DFT results

Formula & Space group & Case & Functional & Remark & Result & experimental value \\
\hline
CuZnS2 & Pmc21 & - & DFT-PBE & - & formation energy -0.45 eV per atom & - \\
hcp Ir & P63/mmc & at 20 GPa & GFN1-xTB (tight binding) & without LO-TO splitting & ω_max(Γ) 143 cm⁻¹ & - \\
GeCO4 & P21 & on the lattice of SiCO4 & mBJ & - & calculated direct gap Eg,dir 6.093 eV & - \\
rhombohedral cobalt carbonate & #167 & - & CHGNet 0.3.0 (machine-learned potential) & - & volume per atom 9.7 Å^3/atom & volume = 9.39 Å³/atom (diffraction) \\
Fe3CoNi2 & P3m1 & - & BLYP & - & net magnetization 1.48 μ_B/atom & - \\
monoclinic yttrium niobate & #14 & - & DFT-r2SCAN & - & direction-averaged hole mass mh (harmonic mean) 3.653 m₀ & - \\
L12 La₃In & - & +2% (110) biaxial strain & DFT-PBE & - & volume per atom 33.6 Å^3/atom & unstrained La3In (Pm-3m): volume = 32.88 Å³/atom (diffraction) \\
monoclinic N1 Nb1 Ta1 & #8 & under biaxial strain of +1.6% in the (001) plane, other dimensions fixed & DFT-PBEsol & - & calculated band gap 0.00 eV & - \\
orthorhombic C4 Co1 Sc3 & #71 & - & DFT-PBE & - & density of electronic states g(E) within roughly 0.2 eV on either side of the Fermi level 0.384 states/eV per atom & - \\
CdLu2S4 & Fd-3m & - & DFT-PBEsol & - & formation energy -1.67 eV per atom & - \\
LiInO2 & R-3m & -1.5% uniaxial strain along [0001] & PET-OMAD-S (machine-learned potential) & without LO-TO splitting & ω_max(Γ) 475 cm⁻¹ & - \\
PtCuAl2 & P2/m & - & DFT-r2SCAN & doubtful: it includes the strain energy of another functional's geometry & formation energy -0.51 eV per atom & - \\